We ran HSE06 + spin-orbit coupling on GaSb/Al0.9375Ga0.0625As0.125Sb0.875 on GaSb(001) and found that its electron barrier from the first layer into the second is 0.401 eV, its hole barrier from the first layer into the second is 0.487 eV, its calculated first layer's gap is 0.589 eV and its calculated second layer's gap is 1.48 eV.

We ran r2SCAN+rVV10 with HSE06 band edges on A15 Nb3Te(111)/tetragonal PbTiO3(100) (remark: this method failed a lab check: a barrier's change between two metals on one substrate) and found that its electron barrier is 0.339 eV and its hole barrier is 2.52 eV.

We ran r2SCAN+rVV10 with HSE06 band edges on tetragonal AlInP2(100) [zincblende (110)] on rhombohedral Ba3Nb2O8(01-15) and found that its valence offset (film less substrate) is 2.94 eV and its conduction offset (film less substrate) is -1.06 eV.

We ran r2SCAN+rVV10 on fcc Cu(110) with an α-MoGe2(001) overlayer, coincidence cell 2 and found that its work of separation is 2.86 J/m², its shortest distance across is 2.22 Å and its contact potential is -0.236 eV.

When Fm-3m BaSe(100) on Fdd2 PtF4(010) is calculated with r2SCAN+rVV10, the shortest distance across is 2.52 Å.

We ran r2SCAN+rVV10 on 2H-WSe2 in P63/mmc and found that its volume is 20.7 Å³/atom. In experiments on WSe2 (P63/mmc), the volume is 20.15 Å³/atom (diffraction).

When tetragonal FePt(100) with a hexagonal YGa2(0001) overlayer, coincidence cell 2 is calculated with r2SCAN+rVV10, the work of separation is 4.43 J/m², the shortest distance across is 2.80 Å and the contact potential is -1.11 eV.

When an Al0.125Ga0.875As0.4375Sb0.5625/InAlAs (43.75% In) heterostructure, strained to AlAs0.5Sb0.5 (001) is calculated with HSE06 + spin-orbit coupling, the electron barrier from the first layer into the second is -0.0241 eV, the hole barrier from the first layer into the second is 0.654 eV, the calculated first layer's gap is 0.840 eV and the calculated second layer's gap is 1.47 eV.

When monoclinic Lu2SiO5(20-1) with a trigonal Ti2O(10-10) overlayer is calculated with r2SCAN+rVV10, the shortest distance across is 2.05 Å and the interface dipole is 1.10 eV.

When tetragonal ThOS(001) with a cubic CdTe(100) overlayer is calculated with r2SCAN+rVV10, the work of separation is 0.326 J/m², the shortest distance across is 2.77 Å and the interface dipole is 0.127 eV.

We ran r2SCAN meta-GGA on a MoNb gate electrode on a-HfSiO4 (remark: a learned potential made the glass; this method failed a lab check: effective work function on HfO₂) and found that its effective work function is 4.02 eV.

When an InAlN (6.25% In)/AlN heterostructure, strained to GaN (0001) is calculated with HSE06 + spin-orbit coupling, the electron barrier from the first layer into the second is 0.409 eV, the calculated first layer's gap is 4.72 eV and the calculated second layer's gap is 5.08 eV.